DFT results

When hafnium at the vanadium position (Hf_V) in TaVO₅ [#62] (site fraction 1/4) is calculated with r²SCAN, the lattice constant a is 12.04 Å, the lattice constant b is 5.605 Å, the lattice constant c is 7.041 Å, the mean distance from the doped site to its 4 nearest neighbours is 1.917 Å and the change in volume per atom is 3.149 %. When antimony at the silicon position (SbSi) (site 1 of 3) in Zr₂Co₁₂Si₇ [#174] (site fraction 1/14) is calculated with r²SCAN (remark: doubtful: the cells may be in different spin or electronic states, so their differences needn't come from the stated change), the lattice constant a is 9.034 Å, the lattice constant c is 3.606 Å, the mean distance from the doped site to its 3 nearest neighbours is 2.334 Å and the change in volume per atom is 2.870 %. When cadmium at the mercury position (CdHg) (site 1 of 2) in Hg₃ZnTe₄ [#121] (site fraction 1/12) is calculated with r²SCAN, the lattice constant a is 6.492 Å, the lattice constant c is 12.76 Å, the mean distance from the doped site to its 4 nearest neighbours is 2.846 Å and the change in volume per atom is -0.226 %. When BaSrAg2Te2F2 [P4mm] is calculated with r²SCAN, the lattice constant a is 4.438 Å and the lattice constant c is 9.722 Å. When Ge₅Si₇ [#3] is calculated with r²SCAN, the lattice constant a is 5.530 Å, the lattice constant b is 5.530 Å and the lattice constant c is 8.743 Å. When sulfur at the tellurium position (STe) in zincblende cadmium(II) telluride [#216] (site fraction 1/16) is calculated with r²SCAN, the lattice constant a is 6.514 Å, the mean distance from the doped site to its 4 nearest neighbours is 2.595 Å and the change in volume per atom is -1.949 %. When chlorine at the sulfur position (ClS) in Sc₄PSe₂S [#10] (site fraction 1/4) is calculated with r²SCAN, the lattice constant a is 6.568 Å, the lattice constant b is 3.781 Å, the lattice constant c is 6.631 Å, the mean distance from the doped site to its 6 nearest neighbours is 2.779 Å and the change in volume per atom is 0.616 %. When MgHfPt2Bi2 [I-42d] is calculated with PBEsol, the lattice constant a is 6.450 Å, the lattice constant c is 12.93 Å, the density is 12.48 g/cm³, the mean distance to the nearest neighbour is 2.768 Å and the shortest distance between two atoms is 2.726 Å. We ran HSE06 on sodium lithium carbonate (NaLiCO₃) [#189] and found that its lattice constant a is 8.297 Å and its lattice constant c is 3.373 Å. When Fe₂Ga₃ [#164] is calculated with r²SCAN, the lattice constant a is 4.159 Å, the lattice constant c is 4.933 Å, the density is 7.212 g/cm³, the mean distance to the nearest neighbour is 2.419 Å and the shortest distance between two atoms is 2.410 Å. When tin at the gallium position (SnGa) (site 2 of 3) in Ca₂Pd₃AuGa₄ [#21] (site fraction 1/12) is calculated with PBEsol (remark: doubtful: the k-mesh, or the interpolation on it, may be too coarse), the lattice constant a is 5.938 Å, the lattice constant b is 5.931 Å and the lattice constant c is 10.79 Å. When Lu substituting for Zr in ZrO2 [P42/nmc] (1 in 8) is calculated with r²SCAN, the lattice constant a is 3.633 Å, the lattice constant c is 5.194 Å, the mean distance from the doped site to its 4 nearest neighbours is 2.237 Å and the change in volume per atom is 1.048 %. When Li substituting for Bi (next to 6 Te) in Bi3Te2S [P-3m1] (1 in 18) is calculated with r2SCAN+rVV10, the lattice constant a is 4.270 Å, the lattice constant c is 23.86 Å, the mean distance from the doped site to its 6 nearest neighbours is 3.029 Å and the change in volume per atom is -2.172 %. We ran r²SCAN on MgLa2Pd3As4 [P-4m2] and found that its lattice constant a is 4.425 Å and its lattice constant c is 10.39 Å. We ran PBEsol on rhodium at the cobalt position (RhCo) in MnCo₂Sn [#225] (site fraction 1/16) and found that its lattice constant a is 5.924 Å, its mean distance from the doped site to its 8 nearest neighbours is 2.615 Å and its change in volume per atom is 1.190 %. When Sr2Ag2In [C2/c] is calculated with PBEsol, the lattice constant a is 10.55 Å, the lattice constant b is 6.093 Å, the lattice constant c is 8.734 Å, the density is 6.159 g/cm³, the mean distance to the nearest neighbour is 3.005 Å and the β of the conventional cell is 103.7 °. We ran r²SCAN on cadmium at the indium position (CdIn) in InGa₅Sb₆ [#1] (site fraction 1/4) and found that its lattice constant a is 4.372 Å, its lattice constant b is 7.600 Å, its lattice constant c is 11.60 Å, its mean distance from the doped site to its 4 nearest neighbours is 2.748 Å and its change in volume per atom is -0.290 %. We ran r²SCAN on tin at the silicon position (SnSi) in SrPt₃Si₂ [#191] (site fraction 1/12) and found that its lattice constant a is 5.740 Å, its lattice constant c is 3.782 Å, its mean distance from the doped site to its 6 nearest neighbours is 2.704 Å and its change in volume per atom is 2.070 %. We ran r²SCAN on Ba substituting for Sr in SrCa7 [Fm-3m] (1 in 4) and found that its lattice constant a is 11.29 Å, its mean distance from the doped site to its 12 nearest neighbours is 4.026 Å and its change in volume per atom is 0.511 %. When Li5NBr2 [Immm] is calculated with r²SCAN, the lattice constant a is 3.891 Å, the lattice constant b is 6.019 Å and the lattice constant c is 11.73 Å. As measured, it has a = 6.024, b = 11.796, c = 3.907 Å (powder X-ray diffraction, on the paper's own axes). When silicon at the antimony position (SiSb) in enargite-type Cu₃SbS₄ (site fraction 1/4) is calculated with r²SCAN, the lattice constant a is 7.465 Å, the lattice constant b is 6.486 Å, the lattice constant c is 6.220 Å, the mean distance from the doped site to its 4 nearest neighbours is 2.164 Å and the change in volume per atom is -2.733 %. We ran HSE06 on bromine at the chlorine position (BrCl) in Cs₂LiRhCl₆ [#164] (site fraction 1/18) and found that its lattice constant a is 7.332 Å, its lattice constant c is 6.157 Å, its mean distance from the doped site to its 2 nearest neighbours is 2.603 Å and its change in volume per atom is 1.009 %. We ran HSE06 on CsAuSe₂S [#15] and found that its lattice constant a is 6.558 Å, its lattice constant b is 14.06 Å, its lattice constant c is 7.879 Å, its density is 5.041 g/cm³, its mean distance to the nearest neighbour is 2.555 Å and its β of the conventional cell is 109.5 °. When lead at the silver position (PbAg) in Cs₃KAg₂Sb₂ [#6] (site fraction 1/8) is calculated with r²SCAN, the lattice constant a is 6.802 Å, the lattice constant b is 6.595 Å, the lattice constant c is 7.643 Å, the mean distance from the doped site to its 2 nearest neighbours is 2.997 Å and the change in volume per atom is 1.379 %. When Rb₂NaMnH₆ [#164] is calculated with r²SCAN, the lattice constant a is 6.006 Å and the lattice constant c is 5.585 Å. We ran r2SCAN+rVV10 on galena (lead monosulfide) and found that its lattice constant a is 5.947 Å. In the lab, PbS (Fm-3m) shows a = 5.94 Å (300 K). When AgNCO [#160] is calculated with r²SCAN, the lattice constant a is 3.645 Å and the lattice constant c is 15.43 Å. When Sc₈FeCu₂ [#12] is calculated with r²SCAN, the lattice constant a is 15.69 Å, the lattice constant b is 4.753 Å, the lattice constant c is 6.200 Å, the density is 4.128 g/cm³, the mean distance to the nearest neighbour is 2.592 Å and the β of the conventional cell is 109.2 °. When Ba₂SrWO₆ [#12] is calculated with HSE06, the lattice constant a is 10.42 Å, the lattice constant b is 6.030 Å and the lattice constant c is 6.121 Å. We ran r²SCAN on boron at the carbon position (BC) (next to 6 Ti) in Ti₃TaC₂ [#166] (site fraction 1/8) and found that its lattice constant a is 6.217 Å, its lattice constant c is 14.47 Å, its mean distance from the doped site to its 6 nearest neighbours is 2.159 Å and its change in volume per atom is 0.644 %. When tin at the aluminum position (SnAl) (site 6 of 6) in aluminum(III) oxide (Al₂O₃) [#6] (site fraction 1/12) is calculated with r²SCAN, the lattice constant a is 7.460 Å, the lattice constant b is 3.111 Å, the lattice constant c is 7.644 Å, the mean distance from the doped site to its 6 nearest neighbours is 2.182 Å and the change in volume per atom is 6.651 %. When NaAg₂AsO₄ [#121] is calculated with r²SCAN, the lattice constant a is 4.893 Å and the lattice constant c is 10.05 Å.